Computed values

- thiospinel CoRh2S4 [Fd-3m]: r2SCAN energy of the cheapest swap of two unlike atoms 0.91 eV
- ZnCu2SiS4 [Pmn21]: HSE06+D3 volume 17.6 Å³/atom; vs experiment: volume 18.26 Å³/atom (296 K, diffraction)